{"compound": "LaCrAs2(11-20) surface", "space_group": "R-3m", "system": "film 6.0 angstroms in thickness", "method": "DFT (r2SCAN)", "net magnetization [μB/atom]": 0.78}
{"compound": "Co4NiIn5", "space_group": "P4/mmm", "method": "hybrid DFT (HSE06)", "net magnetization [μB/atom]": 0.60}
{"compound": "D022 VPt3(100) surface", "space_group": "I4/mmm", "system": "film 3.8 angstroms in thickness", "method": "DFT-PBEsol", "net magnetization [μB/atom]": 0.18}
{"compound": "NpCl3", "space_group": "P63/m", "method": "DFT-PBEsol", "net magnetization [μB/atom]": 1.00}
{"compound": "Mn3Co2", "space_group": "C2/c", "system": "(001) surface, 11.7 Å film", "method": "DFT-PBEsol", "remark": "doubtful", "net magnetization [μB/atom]": 0.59}
{"compound": "beta-RbCrCl3", "space_group": "C2/m", "system": "(100) surface, 18.0 Å film", "method": "r²SCAN+rVV10", "remark": "not the ground state", "net magnetization [μB/atom]": 0.80}
{"compound": "GdSi", "space_group": "Pnma", "method": "hybrid DFT (HSE06)", "net magnetization [μB/atom]": 3.69, "expt.": "saturation moment per atom 3.65 μB (single crystal, in a saturating field, 4.2 K, pulsed-field magnetization up to 40 T)"}
{"compound": "Fe2CoPdNi2", "system": "(100)-oriented film, ≈11-Å-thick layer with the outermost Ni substituted by Ir, indices in the ordered crystal's lattice basis", "method": "DFT-PBEsol", "net magnetization [μB/atom]": 1.45}